At the PBEsol+D3(BJ) level, a layered hexagonal AlN(10-10) slab (space group No. 194) (film thickness 11.4 Å) shows an electron affinity χ of 2.79 eV. Measurements on AlN (wurtzite, P63mc) find an electron affinity of 1.9 eV (298 K). At the revPBE+D3(BJ) level, a tetragonal ordered RbCl0.5I0.5(110) slab (space group No. 123) (film thickness 14.6 Å) shows an electron affinity χ of 0.77 eV. At the DFT (PBEsol) level, a rhombohedral Pb1 S1 Se1 Sn1(11-20) slab (space group No. 160) (film thickness 8.4 Å) shows an electron affinity χ of 3.60 eV. According to TPSS, a sheet of InGaSe2 (space group R3m) (1 layer) (remark: doubtful) has an electron affinity χ of 4.33 eV. At the hybrid DFT (HSE06) level, a two-dimensional crystal of rhombohedral WS2 (N = 2 layers) (remark: doubtful) shows an electron affinity χ of 3.64 eV. At the DFT (PBE) level, a rhombohedral ordered Sn0.25Ge0.75(11-20) slab (space group No. 160) (H-passivated thin film, t = 10.6 Å) shows an electron affinity χ of 4.03 eV. According to rSCAN, a two-dimensional crystal of tetradymite-type Sb2SeTe2 (N = 3 layers) has an electron affinity χ of 4.38 eV. According to DFT (r2SCAN), a rhombohedral ordered In0.4Al0.6As(11-20) slab (space group No. 160) (film thickness 8.3 Å) has an electron affinity χ of 4.03 eV. According to DFT (PBE), a trigonal ordered Sc0.5Ga0.5N(11-20) slab (space group No. 156) (film thickness 10.2 Å) has an electron affinity χ of 2.49 eV. According to HSE06@PBE, a trigonal Al2 In1 Sb3(11-20) slab (space group No. 156) (film thickness 8.9 Å) has an electron affinity χ of 3.73 eV. At the revTPSS level, a cubic BN(110) slab (film thickness 6.4 Å) shows an electron affinity χ of 4.34 eV. As measured, BN (cubic, F-43m) has an electron affinity of -0.3 eV. At the HSE03 level, the (10-10) surface of wurtzite MgO (space group P63mc) (5.7 Å film) shows an electron affinity χ of 2.37 eV. Experiment gives MgO (Fm-3m) an electron affinity of 1 eV. At the HSE06@PBE level, a zinc-blende Si0.5Ge0.5(110) slab (H-passivated thin film, t = 7.9 Å) shows an electron affinity χ of 3.07 eV. According to DFT (PBE), a wurtzite InN(11-20) slab (space group No. 186) (film thickness 5.3 Å) has an electron affinity χ of 4.81 eV. In experiments on InN (P63mc), the electron affinity is 5.8 eV. According to DFT (PBEsol), a rock-salt GdN(110) slab (film thickness 7.0 Å) has an electron affinity χ of 1.93 eV. According to PBE+D3(BJ), a two-dimensional crystal of monoclinic ordered InTe0.25S0.25Se0.5 (space group No. 8) (1L) (remark: doubtful) has an electron affinity χ of 4.50 eV. According to DFT (PBE), the (100) surface of ZrO2 (space group P42/nmc) (5.4 Å film) has an electron affinity χ of 2.13 eV. As measured, ZrO2 (phase not stated) has an electron affinity of 2.4 eV. At the SCAN level, a two-dimensional crystal of monoclinic ordered AlTe0.25Se0.375S0.375 (space group No. 8) (N = 2 layers) (remark: doubtful) shows an electron affinity χ of 3.82 eV. At the DFT-LDA level, a two-dimensional crystal of monoclinic S1 Se1 W1 (space group No. 12) (N = 2 layers) shows an electron affinity χ of 4.01 eV. At the DFT (PBEsol) level, a trigonal ordered Mg0.25Zn0.75O(11-20) slab (space group No. 156) (film thickness 8.1 Å) shows an electron affinity χ of 4.22 eV. According to RPBE+D3, a two-dimensional crystal of ordered Sn0.25Ge0.75SSe (remark: doubtful) has an electron affinity χ of 5.35 eV. According to DFT (PBE), a thin film exposing the (11-20) face of Al1 B1 N2 (ca. 7 Å thick, in the ordered crystal's own setting, outermost Al sites occupied by Ga) has an electron affinity χ of 3.10 eV. According to rev-vdW-DF2, a rhombohedral ordered In0.5Al0.5Bi(11-20) slab (space group No. 166) (film thickness 4.3 Å) has an electron affinity χ of 4.37 eV. At the PBEsol+D3(BJ) level, the (001) surface of InSe (space group Pnnm) (6.2 Å film) shows an electron affinity χ of 4.69 eV. When InSe (layered, R3m) is measured, the electron affinity is 4.45 eV (few layers).